Task: estimate the DD-RSH-CAM result for a neutral bromine monovacancy (next to 3 Fr and 3 Rb) in FrRb2Br3 (space group P-3m1) (24 atoms per supercell).
Answer: calculated widest gap near the Fermi level 4.928 eV, calculated gap between filled and empty levels 1.621 eV, net spin moment of the cell 1 μB and largest spin moment on one atom 0.028 μB

Task: estimate the HSE06 result for a gold atom occupying a molybdenum lattice site in α-molybdic oxide (12.5% Au substitution).
Answer: calculated widest gap near the Fermi level 1.803 eV, calculated gap between filled and empty levels 1.803 eV, net spin moment of the cell 1 μB and largest spin moment on one atom 0.877 μB
Experiment gives undoped MoO3 (orthorhombic layered, Pnma) a band gap of 3.0 eV.